Calculated properties

formula, symmetry, case, theory, remark, result, measured
Ti3SnO8, C2/m, -1.2% biaxial strain in the (001) plane, DFT (LDA), -, mean electron effective mass 0.73 electron masses, -
Ti2NbMoN4, P3m1, +1% uniaxial strain along [1-100], WC, -, density of states within about 0.2 eV of the Fermi level 0.649 states/eV per atom, -
Hf4AlC3, P63/mmc, on the lattice of Nb4AlC3, DFT-PBE, -, density of states within about 0.4 eV of the Fermi level 0.227 states/eV per atom, -
SiSSe, "P3m1, no. 156", -, PET-OMAD-S+D3(BJ) (machine-learned potential), -, volume 18.2 Å³ per atom, -
Cs4Au6S5, "P31m, no. 157", -, DFT-r2SCAN, -, lattice constant a 10.39 Å; lattice constant c 5.366 Å; density 6.201 g/cm³; mean distance to the nearest neighbour 2.647 Å; shortest distance from Au to its first shell of neighbours 2.310 Å; longest distance from Au to its first shell of neighbours 2.321 Å, "a = 10.243 Å (single crystal, single-crystal X-ray diffraction)"
GeHf3O8, P2/m, -, DFT-r2SCAN, -, hole mass (harmonic mean over directions) 1.891 m_e, -
MoReS2Te2, "Imm2, no. 44", +1% biaxial strain in the (001) plane, DFT-PBEsol, doubtful, density of states within about 0.4 eV of the Fermi level 0.399 states/eV per atom, -
cubic zirconium oxide, -, at 3 GPa, DFT-PBEsol, -, volume 10.7 Å³ per atom, ZrO2 (Fm-3m) at ambient pressure: volume 10.99 Å³/atom (diffraction)
TiBiSc2O6, R32, at 4 GPa, DFT-PBE, -, net magnetic moment 0.08 μB per atom, -
niobium(V) chloride, "Cmcm, no. 63", -, PBE+D3(BJ), -, volume 25.9 Å³ per atom, NbCl5 (C2/m): volume 26.88 Å³/atom (diffraction)
HfNbTi2O8, "P2, no. 3", -, DFT-PBEsol, -, largest spin moment on one atom 0.234 μB, -
FeCo2NiB4, "Pm, no. 6", -, DFT-PBEsol, -, lattice constant a 3.902 Å; lattice constant b 3.048 Å; lattice constant c 5.105 Å; density 7.540 g/cm³; mean distance to the nearest neighbour 1.947 Å; β of the conventional cell 91.01 °, -
TaNbCN, "Pmm2, no. 25", +1% uniaxial strain along [010], DFT-r2SCAN, -, volume 11.2 Å³ per atom, -
In2Ga2P3Sb, "Amm2, no. 38", -, DFT-PBEsol, -, bulk modulus 64 GPa, -
B1 caesium iodide, -, -3% biaxial strain in the (001) plane, MACE-MPA-0 (machine-learned potential), without LO-TO splitting, highest zone-center phonon frequency 80 cm⁻¹, unstrained CsI (Pm-3m): highest zone-centre phonon 63.71 cm⁻¹ (measured phonon dispersion)
alpha-trisilicon tetranitride, "P31c, no. 159", "+1% biaxial strain in the (0001) plane, other dimensions held", GFN1-xTB (tight binding), -, mean electron effective mass 0.87 electron masses, "Si3N4 (amorphous): electron mass 0.5 m_e (film, approximate value)"